* TiSi2 [Fm-3m]: PET-OMat-S (machine-learned potential) E_f 0.13 eV per atom [measured: TiSi2 (Fddd): formation enthalpy -170 kJ/mol, or -0.59 eV per atom (give or take 0.029, by high-temperature calorimetry)]
* ordered Ga0.4In0.6As [R3m]: r²SCAN+D3(BJ) atomic volume 25.8 Å3/atom
* niobium phosphide (NbP) [I41md], uniaxially strained by +2% along [001]: DFT-PBEsol strain energy 3.583 meV per atom, uniaxial stress (+ tensile, − compressive) 3.999 GPa
* TiNbN2 [I41/amd]: PET-OMat-S (machine-learned potential) E_f -1.35 eV per atom
* ordered In0.875Al0.125P0.375Sb0.625 [P3m1]: DFT-PBEsol atomic volume 30.3 Å3/atom
* Ba2RuTaO6 [P4/mmm]: RPBE calculated energy gap 0.00 eV
* AuInTe2 [P-6m2]: PBE+D3(BJ) atomic volume 33.6 Å3/atom
* α-MnS [Fm-3m]: DFT (LDA) (remark: not the ground state) magnetic moment 2.13 μ_B/atom
* LaYTi2O6 [P4/mmm]: SevenNet-l3i5 (machine-learned potential) atomic volume 12.1 Å3/atom
* YCd2 [P6/mmm], +4.5% (11-20) biaxial strain, out-of-plane dimension fixed: DFT-PBE DOS within ~0.2 eV of E_F 0.800 states/eV per atom, average v_F 4.965 10⁵ m/s, strain energy 34.93 meV per atom, average in-plane stress (tensile positive) 4.722 GPa
* NaZnAs [P4/nmm], biaxial ε_∥ = +0.75%, (001) plane: DFT-PBE strain energy 0.600 meV per atom, average in-plane stress (tensile positive) 0.656 GPa
* Co5PtNi4 [P3m1]: PET-OMat-S (machine-learned potential) (remark: without LO-TO splitting) maximum zone-center phonon frequency (no LO-TO splitting) 289 cm⁻¹
* tetragonal cesium perrhenate [I41/amd]: DFT-PBEsol (remark: doubtful) directionally averaged hole effective mass (harmonic mean) 4.181 mₑ
* NiSnSe [P213]: MACE-MPA-0 (machine-learned potential) G_H 37.82 GPa, Hill-averaged Young's modulus 99.40 GPa, elastic constant C11 140.7 GPa, elastic constant C12 63.33 GPa, elastic constant C44 37.27 GPa, Poisson's ratio ν_H in the Hill approximation 0.314
* Sn2Si2CGe3 [Pm]: DFT (r2SCAN) E_f 0.24 eV per atom
* KScO2 [I41/amd]: LDA (VWN) calculated energy gap 2.53 eV